Computed values

r2SCAN predicts that TbPtIn (P-62m) has an E_form of -1.14 eV atom⁻¹.
r2SCAN gives Fe3Pd2CuSb3 (Cm) an atomic volume of 18.7 A^3/atom.
Measurements on Ba2P2S6 (P21/c) find a volume of 25.44 Å³/atom (diffraction). r²SCAN+rVV10 gives Ba2P2S6 (barium hexathiodiphosphate(IV)) (P2_1/c) an atomic volume of 25.5 A^3/atom.
a learned potential, on slabs that it relaxed and DFT didn't gives Ti2Cd4N (P-3m1) a mean surface energy γ of the equilibrium morphology (slabs relaxed by ML force field, not by DFT) of 1.13 J/m^2, a Wulff area fraction of the main facet family from slabs relaxed with a machine-learning potential but not with DFT of 37 %, a Wulff shape flatness (MLIP-relaxed slabs, no DFT relaxation) of 1.5, an equilibrium crystal shape (ECS) elongation from MLFF-relaxed slabs without DFT relaxation of 1 and a sphericity of the equilibrium crystal shape from slabs relaxed with a machine-learning potential rather than DFT of 0.87.
r²SCAN+rVV10 gives ZnNiF6 (P21/c) an atomic volume of 11.1 A^3/atom.
r²SCAN gives SnSe containing 10^18.9 Na atoms/cm³, grown at 570 °C and anion richness 1 (0 = anion-poor, 1 = anion-rich) (remark: in holes, at the solubility limit) a log10 of the doping limit per cubic centimeter of 20.50.
PBE-D3 predicts that (dimethylamino)trimethylgermane at 200 °C has a transition-state energy on oxide of 0.00 eV and an energy change for the reaction on oxide of -0.55 eV.
r2SCAN predicts that Ca3Zr2Ta2N8 (C2/m) has an E_form of -1.58 eV atom⁻¹.
In the lab, La (P63/mmc) shows a cohesive energy of 435 kJ/mol (298 K, enthalpy of atomisation). In the lab, La (bcc, Im-3m) shows a density of 5.97 g/cm³. r2SCAN predicts that bcc lanthanum metal (nonmagnetic calculation) has a volumetric mass density of 6.02 g/cm^3, a cohesive energy of the solid of 3.81 eV atom⁻¹ and a total density of states (TDOS) at EF of 3.514 per eV per atom.
PBEsol predicts that −2%-strained InAs has a formation energy with respect to the binary compounds of 0.0 meV/atom.
vdW-DF3-opt2 predicts that BiICl2 (C2/m) has a net spin moment of 0.00 μ_B/atom.
DD-r²SCANH with spin-orbit coupling gives KTeF5 (potassium pentafluorotellurate(IV)) (Pbcm) an energy by which the lowest direct gap exceeds the band gap with the DD-r2SCANH functional of 0.22 eV.